Computed values

compound & space group & system & experimental value & method & remark & result \\
\hline
HgZnSbI & P3m1, #156 & - & - & PBE+D3(BJ) & - & formation energy per atom -0.18 eV/atom \\
CsLuC$_{2}$O$_{6}$ & C2/c, #15 & -2% uniaxial strain parallel to [100] & - & r2SCAN+D4 & - & calculated minimum direct band gap 5.247 eV \\
Pt3Zn3Sn2 & Pmm2 & -2% uniaxial strain along [100] & - & LDA & - & electronic density of states near the Fermi level (within about 0.2 eV) 0.337 states/eV per atom \\
TaSi$_{5}$C$_{6}$ & P3m1, #156 & +3% isotropic strain within the (0001) plane & - & PET-OMat-S (machine-learned potential) & - & E(ε) − E(0) 28.98 meV per atom; half-trace of the in-plane stress tensor (compression negative) 12.95 GPa \\
titanium nitride & P6$_{3}$/mmc, #194 & - & TiN (Fm-3m): volume = 9.51 Å³/atom (diffraction) & LDA & - & cell volume per atom 9.1 Å3/atom \\
Ti$_{3}$SiO$_{8}$ & Cmmm, #65 & - & - & PBE & - & cell volume per atom 10.0 Å3/atom \\
L12 Pd$_{3}$Fe & - & - & - & r2SCAN & - & cell volume per atom 14.4 Å3/atom \\
ZrSi$_{7}$C$_{8}$ & P3m1, #156 & - & - & PET-OMAD-S (machine-learned potential) & - & cell volume per atom 11.0 Å3/atom \\
Ga$_{3}$AlAs$_{4}$ & R3m, #160 & - & Ga0.75Al0.25As (alloy, F-43m): band gap = 1.81 eV (film, 300 K, direct, reflectivity) & HSE06 & - & calculated minimum direct band gap 1.601 eV \\
Mg$_{4}$ZnO$_{5}$ & C2/m, #12 & - & - & PBE & - & compression modulus 154 GPa \\
K4LiF5 & R-3m & - & - & SevenNet-0 (machine-learned potential) & - & cell volume per atom 17.3 Å3/atom \\
Fe$_{2}$Co$_{2}$Ni & R3m, #160 & - & - & MEAM (force field) & - & lowest zone-center optical phonon frequency (negative if imaginary) 76.36 cm-1 \\
RuPt$_{4}$ & I4/mmm, #139 & +0.75% isotropic strain within the (001) plane & - & PBE & - & half-trace of the in-plane stress tensor (compression negative) 2.479 GPa \\
HgZnSe2 & P3m1 & - & - & RPBE & - & cell volume per atom 28.3 Å3/atom \\
germanium dioxide & R32, #155 & - & GeO2 (P42/mnm): volume = 9.20 Å³/atom (diffraction) & SevenNet-l3i5+D3(BJ) (machine-learned potential) & - & cell volume per atom 19.0 Å3/atom \\
Ag$_{2}$LiCl$_{2}$Br & P3m1, #156 & +3% biaxial strain parallel to (0001), zero out-of-plane strain & - & GLLB-SC & doubtful & hole effective mass m$_{h}$* harmonically averaged over directions 1.278 mₑ \\